Computed values

HSE06 gives the (11-20) surface plane of As₄BGa₂In [R3m] (t_film = 3.9 Å) a calculated smallest direct gap of 2.324 eV.
r2SCAN predicts that the (010) surface plane of Cd₂MgSTe₂ [Cm] (t_film = 4.4 Å) has a calculated smallest direct gap of 2.863 eV.
HSE06 predicts that the (10-11) surface plane of As₂BaLi₄ [R-3m] (t_film = 11.4 Å) has a calculated smallest direct gap of 1.808 eV.
TM predicts that scheelite-type IO₄Rb has a calculated smallest direct gap of 3.104 eV.
vdW-DF-cx predicts that a sheet of C₂N₂H₅Cl [Cmc2₁] (2L) has a calculated smallest direct gap of 4.143 eV.
HISS gives the (110) surface plane of BaKSb [F-43m] (t_film = 14.4 Å) a calculated smallest direct gap of 1.536 eV.
HISS gives a sheet of CoCl3 [P-31m] (1 layer) a calculated smallest direct gap of 4.161 eV.
HSE06 predicts that a sheet of AsS₂Tl [P-1] (2L) has a calculated smallest direct gap of 2.097 eV. Experiment gives bulk AsS2Tl (lorandite, P21/c) a band gap of 2.25 eV (single crystal, polarized optical spectroscopy).
r2SCAN predicts that the (101) surface of alpha-cristobalite SiO2 [P41212] (12.3 Å film) has a calculated smallest direct gap of 6.479 eV. Experimentally, bulk SiO2 (P42/mnm) has an optical gap of 8.75 eV (single crystal, 290 K, optical absorption threshold).
r2SCAN gives Si [C2/m] a calculated smallest direct gap of 0.853 eV. Measurements on Si (diamond, Fd-3m) find a smallest direct gap of 3.3 eV (300 K).
r2SCAN gives the (110) surface of In2PBi [I-42d] (8.9 Å film) a calculated smallest direct gap of 0.955 eV.
HSE06 predicts that the (11-20) surface of NaAg2TlSe2 [P-3m1] (8.9 Å film) has a calculated smallest direct gap of 1.496 eV.
HISS+SOC predicts that the (110) surface plane of In₃P₂Sb [Cmc2₁] (t_film = 4.2 Å) has a calculated smallest direct gap of 2.757 eV.
HISS gives a sheet of Pt₂Se₁₀Sn₂Ti [C2/m] (2L) a calculated smallest direct gap of 1.454 eV.
HSE06 predicts that Se₆SnSr₅ [C2/m] has a calculated smallest direct gap of 3.061 eV and a hole mass (harmonic mean over directions) of 1.891 m_e.
HSE06 predicts that the (11-20) surface of Cd2Zn3S3Se2 [R3m] (8.0 Å film) has a calculated smallest direct gap of 2.767 eV.
HSE06 predicts that the (100) surface plane of Cd₃Mg₂Te₅ [I-4m2] (t_film = 9.2 Å) has a calculated smallest direct gap of 2.602 eV. When Cd0.6Mg0.4Te (alloy, F-43m) is measured, the band gap is 2.35 eV (film, 5 K).
HSEsol gives InAl4PSb4 [I-4] a calculated smallest direct gap of 1.946 eV.
HSE06 gives Ge₂K₂O₇Pb₂ [P-3] a calculated smallest direct gap of 4.446 eV.
HISS+SOC predicts that a sheet of MoS₆SnW [Cm] (2L) has a calculated smallest direct gap of 1.188 eV and a hole mass (harmonic mean over directions) of 1.054 m_e.
HSEsol gives the (100) surface plane of Ag₂MgS₄Si [I-42m] (t_film = 11.0 Å) a calculated smallest direct gap of 2.713 eV.
HISS predicts that a (100) film of YAl3O6 (about 10 Å thick (on the ordered crystal's own axes), with Lu for the outermost Al) has a calculated smallest direct gap of 1.938 eV.
HSEsol predicts that the (010) surface plane of CSi₆Sn [Cm] (t_film = 7.3 Å) has a calculated smallest direct gap of 0.567 eV.
HSE06 predicts that the (100) surface plane of AgFPbSe [P4/nmm] (t_film = 8.2 Å) has a calculated smallest direct gap of 2.289 eV.
HSE03 predicts that the (100) surface plane of AlBa₂LiS₄ [P2₁/m] (t_film = 13.7 Å) has a calculated smallest direct gap of 2.798 eV.
HISS gives the (10-11) surface of MgBe2N2 [P-3m1] (9.1 Å film) a calculated smallest direct gap of 4.161 eV.
r2SCAN+D3(BJ)-ATM gives La2PdO2 [I4/mmm] a calculated smallest direct gap of 0.577 eV.
HSE12s predicts that the (110) surface plane of AgHS [Ama2] (t_film = 10.8 Å) has a calculated smallest direct gap of 2.732 eV.
r2SCAN gives the (100) surface plane of AlAs₂B [P-4m2] (t_film = 12.8 Å) a calculated smallest direct gap of 0.583 eV.
HISS+SOC gives As₂B₄PSb [Cm] a calculated smallest direct gap of 2.043 eV.
LDA gives the (11-20) surface plane of AsBaTl [P3m1] (t_film = 9.2 Å) a calculated smallest direct gap of 0.762 eV.
HSE12s predicts that the (010) surface plane of Sc₂Te₃ [P2₁/m] (t_film = 10.1 Å) has a calculated smallest direct gap of 1.478 eV.